Computed values

According to PBE, ordered Sn0.5Ge0.5O2 (P2/c) ((001) plane strained biaxially by -2%) has an average electron effective mass of 0.18 m₀.

At the PBEsol level, Hf4NbN5 (I4/mmm) ((001) plane strained biaxially by +1.5%) shows a mean atomic volume of 11.5 Å^3/atom.

At the SevenNet-0 (machine-learned potential) level, Cd2BiBr (P3m1) shows a G_Hill of 7.16 GPa, a Young's modulus (Voigt–Reuss–Hill average) of 20.06 GPa, an elastic modulus C11 of 45.11 GPa, an elastic modulus C12 of 35.61 GPa, an elastic modulus C13 of 24.39 GPa and an elastic modulus C33 of 46.94 GPa.

According to vdW-DF-C09, ordered Si0.5Sn0.5 (Pmma) ((100) plane strained biaxially by -1.2%) (remark: without LO-TO splitting) has a highest Γ-point phonon frequency of 415 cm⁻¹.

At the PBEsol level, Sr2PbRuO6 (I4/m) shows a net spin moment of 0.25 μB per atom.

At the WC level, PbBi2TiO6 (R32) (under an applied pressure of 6 GPa) shows an average electron effective mass of 3.12 m₀.

Experiment gives GeO2 (rutile, P42/mnm) a band gap of 4.68 eV (10 K, optical absorption). According to HSEsol, germanium(IV) oxide (C222_1) has a calculated bandgap of 5.08 eV.

At the PBEsol level, WMoIr2Co4 (Amm2) shows a calculated bandgap of 0.00 eV.

At the PBE level, ordered Zn0.5Cd0.5O (Cm) ((010) plane strained biaxially by +1%) shows a strain energy E_s of 1.168 meV atom⁻¹ and a direction-averaged in-plane stress σ_ip (positive for tension) of 1.399 GPa.

According to PET-OMat-S (machine-learned potential), NiCu2Al (Cmmm) has a wavenumber of the lowest-lying optical phonon at the Brillouin zone centre (negative if imaginary) of 90.03 cm⁻¹.

Measurements on PbZrO3 (Pbam) at ambient pressure find a volume of 14.27 Å³/atom (100 K, diffraction). At the PBE level, cubic PbZrO3 (Pm-3m) (at 8 GPa) shows a mean atomic volume of 14.0 Å^3/atom.

According to PBEsol, sodium monoxide (Pn-3m) (at the lattice parameters of Ag2O) has a mean nearest-neighbor separation of 2.042 Å and an average Na-site bond length (2 nearest neighbors) of 2.042 Å.